Simulation summary

HSE run on α-SnF2 (space group C2/c) finished: calculated widest DOS gap near the Fermi level EF = 3.992 eV, calculated occupied-unoccupied gap = 3.992 eV
r²SCAN run on orthorhombic KGaSb4 (space group #62), neutral K vacancy, supercell size: 48 atoms finished: calculated widest DOS gap near the Fermi level EF = 0.468 eV, calculated occupied-unoccupied gap = 0.000 eV
HSE run on LiAlSi (space group F-43m) finished: calculated widest DOS gap near the Fermi level EF = 0.482 eV, calculated occupied-unoccupied gap = 0.482 eV
SG4 run on rhombohedral BaGe7P12 (space group #148), Pb replacing Ge (6-fold site), 14.3% Pb doping finished: calculated widest DOS gap near the Fermi level EF = 0.625 eV, calculated occupied-unoccupied gap = 0.625 eV [experimental value: undoped BaGe7P12 (R-3): band gap 1.6 eV (powder, diffuse reflectance)]